MACE-MPA-0 (machine-learned potential) gives Co3PdGeSi3 [R3] (-3.6% strain applied along the [0001] axis) a V/N of 12 Å3/atom.
PET-OMAD-S+D3(BJ) (machine-learned potential) predicts that SnGe3O8 [C2/m] has a V/N of 10 Å3/atom.
DFT (LDA) gives strontium dioxide [I4/mmm] (pressurized to 4 GPa) a V/N of 13 Å3/atom. Measurements on SrO2 (I4/mmm) at ambient pressure find a volume of 13.76 Å³/atom (diffraction).
GFN1-xTB (tight binding) gives MoSSe [P-6m2] ((0001) in-plane biaxial strain of -0.75%) (remark: doubtful: it relaxed to a cell whose proportions differ from the given one's by over 8%) a V/N of 19 Å3/atom.
PET-OMat-S (machine-learned potential) predicts that GePbCSn [P3m1] has a V/N of 24 Å3/atom.
GFN1-xTB (tight binding) predicts that β-trisilicon tetranitride [P6_3/m] ((0001) in-plane biaxial strain of +0.75%) has a V/N of 11 Å3/atom. Measurements on unstrained Si3N4 (P63/m) find a volume of 10.39 Å³/atom (200 K, diffraction).
DFT-PBEsol predicts that WTiNb2O8 [Pm] has a V/N of 11 Å3/atom.
r2SCAN+D4 predicts that Mg3Zn2CdS3Se3 [P31m] has a V/N of 23 Å3/atom.
DFT-PBEsol predicts that GaMn [Pm-3m] (remark: not the ground state) has a V/N of 13 Å3/atom.
PET-OMat-S (machine-learned potential) gives Li2CoMn3O8 [R-3m] a V/N of 10 Å3/atom.
PET-MAD-S 1.6 (machine-learned potential) gives BaSb2 [P2_1/m] a V/N of 36 Å3/atom.
PET-MAD-S 1.6 (machine-learned potential) gives LiGaAsCl [I2_12_12_1] (pressurized to 1.5 GPa) a V/N of 22 Å3/atom.
DFT (LDA) predicts that WMoSi4 [Cmmm] ((100) in-plane biaxial strain of -1.5%) has a V/N of 13 Å3/atom.
revPBE gives nickel disilicide [Fm-3m] (-2% strain applied along the [001] axis) a V/N of 14 Å3/atom. Measurements on unstrained NiSi2 (Fm-3m) find a volume of 13.17 Å³/atom (diffraction).
PBE+U predicts that GdAgAl [P21/m] has a V/N of 22 Å3/atom.
GFN1-xTB (tight binding) gives Mo4Se7Te [Pm] (remark: doubtful: it relaxed to a cell whose proportions differ from the given one's by over 8%) a V/N of 20 Å3/atom.
DFT-PBE gives CoPd4C [P21/c] a V/N of 13 Å3/atom.
DFT-r2SCAN gives L10 iron palladium (pressurized to 5 GPa) a V/N of 13 Å3/atom.
DFT-PBEsol predicts that ZrTi2N3 [P-3m1] has a V/N of 10 Å3/atom.
DFT (LDA) predicts that zirconium titanate [Cm] (-1.6% strain applied along the [010] axis) has a V/N of 13 Å3/atom.
DFT-PBE predicts that TiCrO3 [R32] has a V/N of 10 Å3/atom.
r2SCAN+D3(BJ) predicts that trigonal tellurium [P3_221] (pressurized to 1.5 GPa) has a V/N of 32 Å3/atom. As measured, Te (P3121) at ambient pressure has a volume of 33.94 Å³/atom (diffraction).
MACE-MPA-0 (machine-learned potential) predicts that Y2Al3N5 [R-3m] has a V/N of 11 Å3/atom.
MACE-MPA-0 (machine-learned potential) gives manganese(II) telluride [P6_3/mmc] a V/N of 24 Å3/atom. Experimentally, MnTe (Fm-3m) has a volume of 26.73 Å³/atom (diffraction).